DFT results

When CaRuCoSi2 (I-4m2, No. 119) is calculated with GGA-PBEsol, the in-plane ρλ product is 14.93 10⁻¹⁶ Ω m², the c-axis resistivity–mean free path product is 10.79 10⁻¹⁶ Ω m², the Poisson's ratio (Voigt–Reuss–Hill average) is 0.257, the longitudinal wave speed c_L in a polycrystal is 6.410 km s⁻¹, the polycrystalline shear wave velocity is 3.667 km s⁻¹ and the θ_D from elastic constants is 485.2 K. When Sc2RuNi (P4/mmm) is calculated with WC, the density of states within about 0.2 eV of the Fermi energy is 0.414 states/eV per atom. When Ti4ZrN4 (I4/m) is calculated with SevenNet-l3i5 (machine-learned potential), the C44 is 121.3 GPa, the Poisson's ratio (Voigt–Reuss–Hill average) is 0.265, the longitudinal wave speed c_L in a polycrystal is 8.594 km s⁻¹, the polycrystalline shear wave velocity is 4.858 km s⁻¹ and the θ_D from elastic constants is 720.0 K. When LaSH (P63/mmc, No. 194) is calculated with GGA-PBEsol (remark: without LO-TO splitting), the maximum zone-center phonon frequency (no LO-TO splitting) is 1088 cm⁻¹. When K2NaAu3C6 (C2/m, No. 12) is calculated with WC (remark: doubtful: it includes the strain energy of another functional's geometry), the E_mix (ref. NaAuC2 and KAuC2, both P4/mmm) is 11.73 meV/atom. We ran GGA-PBEsol on half-Heusler VFeSb ((001)-plane biaxial strain: -0.8%) and found that its energy relative to the unstrained structure is 2.234 meV/atom and its mean in-plane normal stress in the tension-positive convention is -2.837 GPa. We ran r²SCAN on ZrPt2 (Immm, No. 71) and found that its frequency of the lowest Γ-point optical mode (negative values denote imaginary frequencies) is 80.91 cm⁻¹. We ran PET-OMAD-S (machine-learned potential) on ordered Mg0.25Zn0.75Se0.75Te0.25 (P3m1, No. 156) ((11-20)-plane biaxial strain: -0.5%) (remark: without LO-TO splitting) and found that its maximum zone-center phonon frequency (no LO-TO splitting) is 301 cm⁻¹. We ran r²SCAN on Pt3Ag2Cu (P-3m1, No. 164) and found that its room-temperature resistivity is 3.9 μΩ cm. We ran r2SCAN-L on Heusler MnCo2Si and found that its net spin moment is 1.25 Bohr magnetons per atom. In experiments on it, the saturation moment per atom is 1.25 μB (Heusler L2_1, low temperature magnetometry). We ran PET-OMAD-S (machine-learned potential) on InAlGa3PAs4 (Cm) and found that its isotropic shear modulus μ (Hill approximation) is 34.34 GPa, its Hill-averaged Young's modulus is 87.49 GPa, its highest zone-center phonon frequency of the computed cell is 401.6 cm⁻¹, its E_mix (ref. InAl4PAs4 and InGa4PAs4, both Cm) is -1.987 meV/atom, its Poisson's ratio (Voigt–Reuss–Hill average) is 0.274 and its H_V (empirical estimate) is 5.186 GPa. When ordered Si0.5Ge0.5 (R-3m, No. 166) ((0001)-plane biaxial strain: +1.5%) is calculated with HSE06, the calculated E_g^dir is 0.982 eV. When ordered Al0.5Ga0.5N (R3m, No. 160) ((0001)-plane biaxial strain: +1.6%) is calculated with r²SCAN, the strain component in the direction normal to (0001) is -0.609 %. When CdSe (cadmium selenide) (Fm-3m, No. 225) ((110)-plane biaxial strain: -2.4%) is calculated with HSE06, the energy relative to the unstrained structure is 10.31 meV/atom and the mean in-plane normal stress in the tension-positive convention is -3.064 GPa. When MgInGa4S8 (F-43m, No. 216) is calculated with CHGNet 0.3.0 (machine-learned potential) (remark: without LO-TO splitting), the maximum zone-center phonon frequency (no LO-TO splitting) is 321 cm⁻¹. When ZrSe2 (zirconium diselenide) (R3m, No. 160) is calculated with rVV10, the frequency of the lowest Γ-point optical mode (negative values denote imaginary frequencies) is 70.32 cm⁻¹. We ran GGA-PBEsol on Ca2Ru (Fm-3m, No. 225) and found that its density of states within about 0.2 eV of the Fermi energy is 0.923 states/eV per atom, its mean Fermi velocity ⟨v_F⟩ is 1.525 10⁵ m/s, its isotropic shear modulus μ (Hill approximation) is 17.50 GPa, its Hill-averaged Young's modulus is 46.12 GPa, its C11 is 90.43 GPa and its C12 is 18.01 GPa. We ran rVV10 on VReS3Se (P3m1) and found that its calculated electronic band gap is 0.00 eV. We ran HSE06 on Sr2MgNSb (P4/mmm) and found that its calculated electronic band gap is 0.00 eV. We ran GGA-PBEsol on TiNb4 (C2/m, No. 12) and found that its atomic volume is 17.3 Å3/atom. We ran GGA-PBEsol on CaGaAlSe2S2 (P21) (remark: without LO-TO splitting) and found that its maximum zone-center phonon frequency (no LO-TO splitting) is 442 cm⁻¹. When Zr2AlN (R-3m) is calculated with GGA-PBEsol, the θ_D from elastic constants is 502.2 K. We ran PET-OMat-S (machine-learned potential) on Mg3BN3 (magnesium boron nitride) (P4/mmm, No. 123) (uniaxial strain ∥ [110]: +1.2%) and found that its lattice thermal conductivity (κ_xx + κ_yy + κ_zz)/3 at room temperature is 12.04 W m⁻¹ K⁻¹, its κ_L perpendicular to c at room temperature is 13.69 W m⁻¹ K⁻¹, its c-axis κ_lat at room temperature is 8.756 W m⁻¹ K⁻¹ and its mean phonon thermal conductivity κ_ph at room temperature, excluding phonon-isotope scattering is 12.36 W m⁻¹ K⁻¹. When Ra2SO (Imm2) is calculated with HSE06, the atomic volume is 29.8 Å3/atom.